{"formula": "W2Mo4CoRu3", "sg": "Amm2", "xc": "HSE06", "calculated energy band gap [eV]": 0.0}
{"formula": "hexagonal La2Ni2AsP", "sg": "#187", "xc": "PBEsol+DMFT", "calculated energy band gap [eV]": 0.0}
{"formula": "monoclinic Na2Li2PtO4", "sg": "#12", "xc": "HISS", "calculated energy band gap [eV]": 4.3}
{"formula": "trigonal Te", "sg": "#152", "lab value": "band gap = 0.33 eV (0 K)", "xc": "optB88-vdW", "remark": "doubtful: the gap is so narrow that the bands may be crossed or inverted", "calculated energy band gap [eV]": 0.1}
{"formula": "cubic ScNiAs", "sg": "#216", "case": "ε_biax = -1.5% in the (001) plane, all other strains zero", "xc": "rSCAN", "calculated energy band gap [eV]": 0.6}
{"formula": "ScVN2", "sg": "R-3m", "case": "on the lattice of ScTiN2", "xc": "r2SCAN", "calculated energy band gap [eV]": 0.0}
{"formula": "orthorhombic Ti2O", "sg": "#58", "xc": "PBEsol", "calculated energy band gap [eV]": 0.0}
{"formula": "monoclinic PbCdBr2I2", "sg": "#12", "case": "sheared by +3.38% between the [010] and [001] axes", "xc": "GW (G₀W₀@HSE06)", "calculated energy band gap [eV]": 4.2}
{"formula": "tetragonal CuAu2AsS4", "sg": "#121", "xc": "HSE06", "remark": "doubtful", "calculated energy band gap [eV]": 0.2}
{"formula": "3R-CuGaO2", "case": "pressurized to 10 GPa", "lab value": "CuGaO2 (R-3m) at ambient pressure: band gap = 2.55 eV (powder, optical absorption)", "xc": "PBEsol+D3", "calculated energy band gap [eV]": 1.1}
{"formula": "tetragonal Li2ScBS4", "sg": "#82", "xc": "optB86b-vdW", "calculated energy band gap [eV]": 2.3}
{"formula": "orthorhombic MgCdAs4", "sg": "#22", "xc": "HSE06", "calculated energy band gap [eV]": 1.6}